Calculated properties

* Sr2HgSn (Fm-3m): r2SCAN V/N 32.7 Å³ per atom
* K2LaMoO5 (Pnma): r2SCAN V/N 15.6 Å³ per atom
* rhombohedral Ga2SbSe2 (R-3m): r2SCAN+rVV10 V/N 27.1 Å³ per atom
* cubic MoYBaKO6 (F-43m): r2SCAN V/N 14.4 Å³ per atom
* trigonal BPH2 (P3m1): r2SCAN+rVV10 V/N 10.8 Å³ per atom
* CdMn5Al4As4Se6 (Pm): r2SCAN V/N 24.4 Å³ per atom
* rhombohedral AlZnAsSe (R3m): r2SCAN V/N 22.8 Å³ per atom
* tetragonal In4CaTe3 (I4/mcm): HSEsol V/N 29.3 Å³ per atom
* tetragonal W2Ta3 (I4/mmm): r2SCAN+rVV10 V/N 16.9 Å³ per atom
* rhombohedral W6FeO12 (R3): r2SCAN V/N 12.9 Å³ per atom
* monoclinic SnCaTe2 (C2/c): r2SCAN+rVV10 V/N 32.2 Å³ per atom
* ZnAlNOF6 (C2/m): r2SCAN V/N 12.6 Å³ per atom
* Pt3AlO6 (R3m): r2SCAN V/N 11.8 Å³ per atom
* orthorhombic Zn3As2 (Cmmm): r2SCAN V/N 20.2 Å³ per atom; vs measured: Zn3As2 (Pn-3m): volume = 19.61 Å³/atom (diffraction)
* tetragonal TaSi2 (I4/mmm): r2SCAN V/N 14.5 Å³ per atom; vs measured: TaSi2 (P6422): volume = 14.47 Å³/atom (diffraction)
* monoclinic O2F2 (C2): HSEsol V/N 20.2 Å³ per atom